DFT results

orthorhombic MnCoNi2 [Pmmm]; AM05 (remark: doubtful: it includes the strain energy of another functional's geometry); energy of formation: 0.01 eV per atom
cubic PdNiSi [F-43m]; DFT (LDA); energy of formation: -0.21 eV per atom
rhombohedral BeGeCTe [R3m]; rev-vdW-DF2; energy of formation: 0.64 eV per atom
rhombohedral PbHgS2 [R3m]; PET-MAD-S 1.6 (machine-learned potential); energy of formation: -0.35 eV per atom
tetragonal Hf10CoBi4Sb [I422]; DFT-PBE; energy of formation: -0.20 eV per atom
orthorhombic Ge3ZrSn2O9 [Cmmm]; MACE-MPA-0 (machine-learned potential); energy of formation: -1.59 eV per atom
trigonal Li2SrMgP2O8 [P-3]; revPBE+D3(BJ) (remark: doubtful: it includes the strain energy of another functional's geometry); energy of formation: -2.60 eV per atom
Ta2NbVSi4 [Pmmm]; DFT (LDA) (remark: doubtful: it includes the strain energy of another functional's geometry); energy of formation: -0.29 eV per atom
hexagonal TiSiC2 [P6_3mc]; DFT-PBEsol; energy of formation: -0.10 eV per atom
MgO, sheet; DFT (LDA); energy of formation: -2.51 eV per atom
PtAs2 [Pa-3]; DFT (LDA) (remark: doubtful: it includes the strain energy of another functional's geometry); energy of formation: -0.54 eV per atom [experiment: formation enthalpy = -175.7 kJ/mol (powder, 298 K, torsion effusion decomposition pressures)]
monoclinic TaVH [Cm]; MACE-MPA-0 (machine-learned potential); energy of formation: -0.16 eV per atom
tetragonal CoSi2 [I4/mmm]; PET-OMat-S (machine-learned potential); energy of formation: -0.11 eV per atom [experiment: CoSi2 (Fm-3m): formation enthalpy = -24.6 kcal/mol (298 K)]
cubic RbAgF3 [Pm-3m], initial space group I4/mcm; DFT (LDA); energy of formation: -2.04 eV per atom
tetragonal TaVSe5 [I4mm]; PET-OMat-S (machine-learned potential); energy of formation: -0.21 eV per atom
monoclinic CaLaAg4Ge4 [C2/m]; PET-OMAD-S (machine-learned potential); energy of formation: -0.44 eV per atom